Calculated properties

HSE06 hybrid DFT predicts that phase III KNO3 has a formation enthalpy of -1.0 eV/atom. As measured, KNO3 (niter, Pnma) has a formation enthalpy of -117.76 kcal/mol, or -1.0213 eV/atom (298 K).
r2SCAN meta-GGA predicts that Hf3Au2 (I4/mmm) has a formation enthalpy of -0.4 eV/atom.
GGA-PBEsol gives Hf2TiNbN4 (P3m1, #156) a formation enthalpy of -1.7 eV/atom.
r2SCAN meta-GGA predicts that HfSH2 (I4mm, #107) has a formation enthalpy of -0.9 eV/atom.
DFT-LDA predicts that LaCaSi4 (I-4m2, #119) has a formation enthalpy of -0.6 eV/atom.
DFT-LDA predicts that CaSnS2 (P4/mmm, #123) has a formation enthalpy of -1.4 eV/atom.
HSE06 hybrid DFT predicts that Ta3Nb2Mo (Cmmm, #65) has a formation enthalpy of -0.1 eV/atom.
GGA-PBEsol gives BePb2Sn3Te6 (C2/m) a formation enthalpy of -0.2 eV/atom.
HSE06 hybrid DFT predicts that Zr2AgAuZn2 (P-6m2, #187) has a formation enthalpy of -0.3 eV/atom.
rMS-RPBEl gives AuBe5-type ZrNi5 (F-43m) a formation enthalpy of -0.3 eV/atom. When it is measured, the formation enthalpy is -0.362 eV per atom.
MS-PBEl predicts that Ca2NiPtGa (Imm2, #44) has a formation enthalpy of -0.6 eV/atom.
rVV10 predicts that ZrTeSe2S2 (P-1, #2) has a formation enthalpy of -0.7 eV/atom.
r2SCAN meta-GGA predicts that Mg2PbSnSe4 (Pmm2, #25) has a formation enthalpy of -0.9 eV/atom.
r2SCAN+SOC gives ZrV5Sn2 (P-4m2, #115) (remark: doubtful: it includes the strain energy of another functional's geometry) a formation enthalpy of -0.1 eV/atom.
PBEsol+D3 gives Mg4O3F2 (C2/m, #12) a formation enthalpy of -3.2 eV/atom.
HSE06 hybrid DFT gives SrPb4Se4S (Immm, #71) a formation enthalpy of -0.9 eV/atom.
r2SCAN-L gives MnWPt10 (C2/m, #12) (remark: not the ground state; doubtful: it includes the strain energy of another functional's geometry) a formation enthalpy of -0.2 eV/atom.
r2SCAN-L predicts that A15 Mo3Ir has a formation enthalpy of -0.1 eV/atom.
RPA@r2SCAN predicts that MgB2C2 (I4/mcm, #140) has a formation enthalpy of -0.1 eV/atom.
GGA-PBEsol predicts that WMoRuNi (Pmmm) has a formation enthalpy of 0.0 eV/atom.
r2SCAN meta-GGA gives ordered In0.75Ga0.25As0.75Sb0.25 (Cm, #8) a formation enthalpy of -0.3 eV/atom.
PET-OMAD-S (machine-learned potential) predicts that TaAl5 (Amm2, #38) has a formation enthalpy of -0.1 eV/atom.
r2SCAN+D3(BJ) predicts that NbV2MoB4 (Amm2, #38) has a formation enthalpy of -0.8 eV/atom.
RPA@r2SCAN gives RuTi2 (I4/mmm, #139) a formation enthalpy of -0.5 eV/atom.